{"formula": "InAl2N3", "sg": "Cm", "case": "(010)-plane biaxial strain: +1%", "xc": "SevenNet-l3i5 (machine-learned potential)", "volume [Å3/atom]": 12.5}
{"formula": "Al2SbAs", "sg": "P-4m2", "case": "P222 order", "xc": "DFT-PBEsol", "volume [Å3/atom]": 26.0}
{"formula": "HfNbO4", "sg": "P-4m2", "case": "uniaxial strain ∥ [001]: +3.6%", "xc": "DFT-PBEsol", "volume [Å3/atom]": 10.8}
{"formula": "lanthanum aluminate", "sg": "P3m1", "experiment": "LaAlO3 (perovskite, R-3c): band gap = 5.6 eV", "xc": "GW (G0W0 from PBEsol)", "calculated direct gap E_g,dir [eV]": 4.118}
{"formula": "SrAl2TiO6", "sg": "R32", "xc": "DFT-PBEsol", "hole effective mass m_h* harmonically averaged over directions [m_e]": 1.336}
{"formula": "CsRbAgAsCl6", "sg": "F-43m", "xc": "DFT (r2SCAN)", "ρ_calc [g/cm³]": 3.656, "mean nearest-neighbour distance [Å]": 2.754, "lattice parameter along the a axis [Å]": 10.37, "mean distance d_avg of the 6 nearest atoms from the As site [Å]": 2.504}
{"formula": "InGaAlSb3", "sg": "Cm", "xc": "PBE0@PBE", "calculated bandgap [eV]": 1.56}
{"formula": "NbMoO5", "sg": "Amm2", "case": "(001)-plane biaxial strain: -2.25%", "xc": "CHGNet 0.3.0 (machine-learned potential)", "volume [Å3/atom]": 13.8}
{"formula": "Co2Al5", "sg": "C2/m", "xc": "DFT-PBE", "electronic DOS in a window of about ±0.2 eV centered on the Fermi energy [states/eV per atom]": 0.408}
{"formula": "tetragonal strontium carbide", "sg": "I4/mmm", "case": "uniaxial strain ∥ [110]: +1.5%", "experiment": "unstrained SrC2 (I4/mmm): volume = 19.09 Å³/atom (diffraction)", "xc": "DFT (r2SCAN)", "volume [Å3/atom]": 19.3}
{"formula": "Li2TaNbO6", "sg": "R3", "xc": "HSE06@PBE", "calculated bandgap [eV]": 5.44}
{"formula": "Mg3S2Se", "sg": "P3m1", "xc": "PW91", "remark": "doubtful: it includes the strain energy of another functional's geometry", "heat of formation [eV/atom]": -1.41}
{"formula": "Sn4C3Ge", "sg": "P3m1", "case": "at 2 GPa", "xc": "rev-vdW-DF2", "volume [Å3/atom]": 18.6}
{"formula": "ordered Hg0.5Cd0.5S", "sg": "P4/mmm", "xc": "DFT-PBE", "remark": "without LO-TO splitting", "highest-frequency Γ mode without LO–TO splitting [cm^-1]": 244}
{"formula": "NbP", "sg": "P-6m2", "xc": "DFT (r2SCAN)", "electronic DOS in a window of about ±0.2 eV centered on the Fermi energy [states/eV per atom]": 0.233, "Fermi velocity averaged over the Fermi surface [10⁵ m/s]": 3.400}
{"formula": "GdYBr6", "case": "sheet, +0.5% in-plane biaxial strain", "xc": "DFT-PBE", "mean nearest-neighbour distance [Å]": 2.822, "height difference Δz between the highest and lowest atoms [Å]": 3.239, "minimum first-shell coordination distance d_min of Br [Å]": 2.818, "distance from Br to its farthest first-shell neighbor [Å]": 2.850}
{"formula": "titanium disulfide", "sg": "P-3m1", "xc": "rev-vdW-DF2", "remark": "without LO-TO splitting", "highest-frequency Γ mode without LO–TO splitting [cm^-1]": 365}
{"formula": "GeSi2N4", "sg": "R3m", "case": "uniaxial strain ∥ [1-100]: -2.4%", "xc": "DFT-PBE", "electron effective mass [m_e]": 0.37}
{"formula": "Sc3In3AlN7", "sg": "Cm", "xc": "hybrid DFT (HSE06)", "calculated bandgap [eV]": 2.43}
{"formula": "Zr3Ge3N8", "sg": "R3", "xc": "rev-vdW-DF2", "remark": "doubtful: it includes the strain energy of another functional's geometry", "heat of formation [eV/atom]": -0.70}
{"formula": "MgCoO2", "sg": "P3m1", "xc": "DFT-PBE", "remark": "not the ground state", "heat of formation [eV/atom]": -1.60}
{"formula": "TiNbAlC", "sg": "P-6m2", "xc": "PET-OMAD-S (machine-learned potential)", "heat of formation [eV/atom]": -0.69}
{"formula": "ordered LiGa0.5Al0.5O2", "sg": "C2/m", "xc": "DFT-PBEsol", "heat of formation [eV/atom]": -2.41}
{"formula": "GeSiCSn", "sg": "Pmm2", "case": "under 15 GPa", "xc": "rSCAN", "electronic DOS in a window of about ±0.2 eV centered on the Fermi energy [states/eV per atom]": 0.213, "Fermi velocity averaged over the Fermi surface [10⁵ m/s]": 9.438}
{"formula": "NiMn", "sg": "P4/mmm", "case": "uniaxial strain ∥ [001]: +0.75%", "xc": "DFT-PBEsol", "mean strain normal to the load axis [%]": -0.262}
{"formula": "ilmenite-type manganese metagermanate", "case": "uniaxial ε_[0001] = -3.6%, ε_⊥ = 0", "xc": "DFT (LDA)", "calculated bandgap [eV]": 1.04}
{"formula": "Ba2TiPbO6", "sg": "Amm2", "case": "uniaxial ε_[100] = -4.5%, ε_⊥ = 0", "xc": "DFT-PBE", "calculated bandgap [eV]": 1.32}
{"formula": "LiMnHf2F11", "sg": "Cm", "xc": "PBE+U", "total magnetic moment per atom [μB per atom]": 0.33}
{"formula": "NiPd", "sg": "R-3m", "xc": "DFT (r2SCAN)", "electronic DOS in a window of about ±0.2 eV centered on the Fermi energy [states/eV per atom]": 0.557, "Fermi velocity averaged over the Fermi surface [10⁵ m/s]": 5.041, "spin polarization near the Fermi level [%]": -48.59, "maximum local spin moment [Bohr magnetons]": 1.006}
{"formula": "In3GaO6", "sg": "R3", "xc": "GLLB-SC", "calculated direct gap E_g,dir [eV]": 3.311}
{"formula": "MgSnAs2", "sg": "R3m", "xc": "DFT (LDA)", "calculated bandgap [eV]": 0.00}
{"formula": "ZrTi2NbSi8", "sg": "Pmm2", "xc": "MACE-MPA-0 (machine-learned potential)", "heat of formation [eV/atom]": -0.55}